Computed values

Formula  Space group  Case  Method  Remark  Result  lab value
tetragonal Rh2ZnGe  P4/mmm, tetragonal  (110) facet, 4.2 Å film  HSE  doubtful: it includes the strain energy of another functional's geometry  surface energy σ 1.51 J/m²  -
Cd3InAlO6  R3m  -  PBE0-1/3  -  computed largest gap near E_F 2.921 eV; computed E_LUMO − E_HOMO 2.921 eV  -
scheelite-type LuVO4  I41/a  (101) surface, 13.5 Å film  HSE  -  computed E_gap 4.52 eV  LuVO4 (I41/amd): optical gap = 3.76 eV (at an unstated temperature, by optical absorption, on a single crystal)
Zr10Ga3Sb3  P-62m  -  HSE  -  electronic density of states near the Fermi level (within about 0.4 eV) 0.432 states/eV per atom  -
orthorhombic ordered Sr1.5Ca0.5Au3Ag  F222, orthorhombic  -  PET-OMat-S (machine-learned potential)  -  maximum zone-centre phonon frequency ω_max of the modelled cell 156.4 cm⁻¹  -
orthorhombic ordered Mg0.4Cd0.6Se0.4Te0.6  Imm2, orthorhombic  neutral Cd vacancy defect (site 1 of 3), 30-atom cell  MS1  doubtful: the moment doesn't fit the electron count, so bands are partly filled on this k-mesh  total spin magnetic moment of the cell 1.447 Bohr magnetons; max. atomic spin moment m_s 0.236 Bohr magnetons  -
tetragonal HfNbIn  I4mm, tetragonal  (110) facet, 12.5 Å film  GGA-PBEsol  -  surface energy σ 1.82 J/m²  -
monoclinic BaGaTaO5  C2/c, monoclinic  P substituting for O (site 1 of 3), 1 in 20  r²SCAN+D3(BJ)-ATM  -  total spin magnetic moment of the cell 1 Bohr magnetons; max. atomic spin moment m_s 0.523 Bohr magnetons  -